Calculated properties

Crystal, Symmetry, Theory, Volume [Å³ per atom], experimental value
cubic CsFeO2, -, PBE, 19.4, -
LiPd2F5, C2/c, r2SCAN, 12.7, -
Cs2ZnS2, Ibam, r2SCAN, 32.3, -
Be2NH, Pna21, r2SCAN, 7.5, -
SrAgGe, P63/mmc, r2SCAN, 25.7, -
NaClO4, Cmcm, PBE, 15.4, volume 13.58 Å³/atom (diffraction)
EuCl2, Pnma, r2SCAN, 25.2, -
BiIrF6, R-3, r2SCAN, 14.9, -
CaCu3Ge4O12, Im-3, PBE, 9.8, -
Cu5Fe3Se6Cl2, I-43m, r2SCAN, 20.7, -
Li3NiO2F2, I4/mmm, r²SCAN+U, 8.2, -
Li2NiO2, P-3m1, r²SCAN+rVV10, 8.2, Li2NiO2 (Immm): volume 9.39 Å³/atom (diffraction)
HfAuIn, F-43m, r2SCAN, 22.1, -
KMgP, P4/nmm, PBE, 25.4, -
KLiF2, P4/nmm, r2SCAN, 13.1, -
CaMnPd2O6, C2/m, r²SCAN+U, 13.3, -